Computed values

| Compound | Symmetry | System | Theory | Remark | Volume [Å³ per atom] | measured |
|---|---|---|---|---|---|---|
| Ca2FeMoSi2 | P-4m2 | 3 GPa | SevenNet-0 (machine-learned potential) | - | 18.8 | - |
| I2P2SbTa | P-6m2 | 1.5 GPa | PBE+D3(BJ) | - | 25.5 | - |
| PtFe | R-3m | -2% biaxial strain in the (0001) plane | MEAM (force field) | not the ground state | 13.3 | unstrained PtFe (P4/mmm): volume = 13.70 Å³/atom (diffraction) |
| SrLaAlO4 | I4mm | - | DFT (r2SCAN) | - | 12.7 | - |
| AlInO3 | P63/mmc | 6 GPa | DFT-PBE | - | 10.9 | - |
| Hf2Ni3Si4 | Cmce | +3% equibiaxial strain in (001) | DFT (r2SCAN) | - | 13.8 | - |
| CdI2-type hafnium(IV) selenide | - | - | DFT (LDA) | - | 23.2 | - |
| zincblende gallium mononitride | F-43m | +1.5% axial strain in the [111] direction | DFT (LDA) | - | 11.3 | unstrained GaN (P63mc): volume = 11.52 Å³/atom (diffraction) |
| CoDy3GaS7 | P63 | - | DFT-PBE | - | 20.2 | - |
| Co3GeNiSi3 | Pm | - | DFT (r2SCAN) | - | 11.9 | - |
| GeHgSb2Te5 | P3m1 | - | DFT (LDA) | - | 28.9 | - |
| Ba2O6SnTi | Fm-3m | 3 GPa | DFT (LDA) | - | 12.7 | - |